formula; symmetry; system; functional; remark; result; experimental value
Ru4Cr; I4/m; -; MACE-MPA-0 (machine-learned potential); -; "arithmetic mean of the Voigt and Reuss shear moduli 172.6 GPa; E_Hill 433.3 GPa; elastic constant C11 484.9 GPa; elastic constant C12 178.9 GPa; elastic constant C13 217.2 GPa; elastic constant C33 459.0 GPa"; -
MnNiCa3O6; R-3c; biaxially strained by -2.4% in the (11-20) plane; r²SCAN; not the ground state; "c 10.26 Å; density 4.479 g/cm³; average nearest-neighbor distance 2.027 Å; d_min(Ni–first shell) 2.077 Å; maximum first-shell Ni–neighbour separation r_max 2.108 Å; relative change in the (11-20) interplanar spacing 1.669 %"; unstrained MnNiCa3O6 (K4CdCl6 type, R-3c): a = 9.096, c = 10.567 Å
In2B4N5P; P3m1; -; rev-vdW-DF2; -; "density 4.070 g/cm³; average nearest-neighbor distance 1.832 Å; cell length a 2.600 Å; c 26.05 Å; average distance from the In site to its first coordination shell 2.762 Å"; -
C15 W2Hf; -; -; rVV10+SOC; -; mean atomic volume 18.7 Å3/atom; volume 18.23 Å³/atom (diffraction)
Ga2Rh2ZrHfMg2; Fmm2; -; r²SCAN; doubtful; energy difference ΔE with respect to the P-4m2 arrangement having 100% dissimilar-atom pairs 29.95 meV per atom; -
Al4InBAs6; Cm; constrained to the InAl4BP6 lattice; r²SCAN; -; median optical excitation energy 5.077 eV; -
Hf3Fe2Ni; I4/mmm; I4/mmm order with 56% unlike pairs; vdW-DF3-opt1; -; mean atomic volume 15.0 Å3/atom; -
Ni2Sr2As2N; C2/m; uniaxial [001] strain of -1%; r²SCAN; -; mean atomic volume 18.8 Å3/atom; -
ZnCdSSe; R3m; -; r²SCAN; -; theoretical E_gap 1.70 eV; Cd0.5Zn0.5S0.5Se0.5 (wurtzite, P63mc): band gap 2.43 eV (film, 300 K, optical transmission)
Ti5MoRu4; P4/mmm; -; MACE-MPA-0 (machine-learned potential); -; minimum optical phonon frequency ω_min at the Γ point (imaginary modes negative) 60.51 1/cm; -
Ru4NiAl5; C2/m; -1.5% uniaxial strain along [010]; GGA-PBEsol; -; mean atomic volume 12.8 Å3/atom; -
HfSn3S3Se5; P3m1; -; HSEsol; -; theoretical Eg (direct) 1.699 eV; -
PdRb2H6; Fm-3m; biaxially strained by -0.5% in the (001) plane; GW (G0W0@r2SCAN); -; theoretical E_gap 6.15 eV; -
Rh2BaB2; I4/mmm; -; MS2; -; density of states within about 0.2 eV of the Fermi energy 0.237 states/eV per atom; -
NiHf2Si2; C2/m; -; LDA; -; density of states within about 0.2 eV of the Fermi energy 0.550 states/eV per atom; -
tetragonal V2ZnO4; -; at 6 GPa; r²SCAN; -; "density of states within about 0.4 eV of the Fermi energy 0.448 states/eV per atom; max. atomic spin moment ms 1.663 μB"; V2ZnO4 (I41/amd) at ambient pressure: ordered moment 0.65 μB (for V, 1.8 K, neutron powder diffraction)
AuCoBa2; R3m; constrained to the Ba2IrAu lattice; GGA-PBEsol; -; magnetic moment per atom 0.16 Bohr magnetons per atom; -
orthorhombic NiGe; Pnma; +2% biaxial strain in the (001) plane; r²SCAN; doubtful; E(ε) − E(0) 7.888 meV per atom; -
PdSrS2O; Cmcm; constrained to the SrNiS2O lattice; HSE; -; theoretical E_gap 0.00 eV; -
ordered Ga0.5Al0.5Se; I4/mcm; biaxially strained by +0.5% in the (001) plane; r²SCAN; -; mean atomic volume 24.0 Å3/atom; -
ordered AlSe0.25S0.75; Cm; -; rev-vdW-DF2; -; "density 2.586 g/cm³; average nearest-neighbor distance 2.345 Å; cell length a 16.08 Å; unit-cell parameter b 3.630 Å; c 6.282 Å; angle β between the conventional lattice vectors a and c 97.41 deg"; -
Ga7As6Sb; R3m; +3% biaxial strain in the (0001) plane, other dimensions held; HSE; -; theoretical E_gap 0.20 eV; -
InNiY; Pnma; -; GGA-PBEsol; -; mean atomic volume 19.5 Å3/atom; -
TiSe; P-6m2; -; HSE; -; mean atomic volume 16.6 Å3/atom; TiSe (P63/mmc): volume 17.06 Å³/atom (diffraction)